Simulation summary

[r2SCAN meta-GGA] tetragonal SnLi2N2(101) surface (I-42d): ionization energy = 3.38 eV
[r²SCAN+rVV10] tetragonal potassium tetrafluorozincate (I4/mmm): volume = 15.0 Å³ per atom; vs expt.: volume = 15.42 Å³/atom (diffraction)
[r²SCAN+U] tetragonal CrNa2KO4 (I-42m): largest atomic moment = 0.78 μB, magnetisation = 0.00 T, lead of parallel spins over the best other order = -1 meV per magnetic atom
[r²SCAN+U] LiSr15Cu8Ir8O48 (P1): bulk modulus = 133 GPa
[r²SCAN+U] monoclinic GaFeLa2O6(010) surface (P21/c): surface energy = 1.24 J/m²
[r²SCAN+D4] orthorhombic ZrS5 (Cmcm): volume = 22.6 Å³ per atom
[r2SCAN meta-GGA] LuTi2Ga4 (I4/mmm): magnetic moment = 0.00 μB per atom
[r2SCAN meta-GGA] trigonal Nb2LiTe4 (P3m1): largest atomic moment = 0.37 μB, magnetisation = 0.02 T, size of the spin polarisation at Fermi level = 26 %
[r2SCAN meta-GGA] tetragonal Nb3Si (I-4), cadmium interstitial (remark: with the framework broken): binding energy of one added Cd atom = -4.56 eV
[r²SCAN+rVV10] rhombohedral Mg2P2Se6(0001) surface (R-3): surface energy = 0.13 J/m²
[r²SCAN+rVV10] K3ScV2O8 (P-3m1): density-of-states mass of the electrons = 2.57 mₑ, density-of-states mass of the holes = 8.18 mₑ, electrons' least distance to the next band, among the states near their edge = 0.00 eV, electron mass in the lightest direction = 1.29 mₑ, electron mass in the heaviest direction = 3.29 mₑ, distance from the electrons' edge to the other spin's = 0.00 eV
[r²SCAN+rVV10, averaged at 300 K] tetragonal ordered Mg0.25Cd0.25Zn0.5S (I-4): mean hole mass = 0.97 mₑ